Computed values

* SrBi2O6 in P-31m, P = 9 GPa: DFT (PBEsol) volume 14.4 Å³/atom; vs observed: SrBi2O6 (P-31m) at ambient pressure: volume 15.77 Å³/atom (diffraction)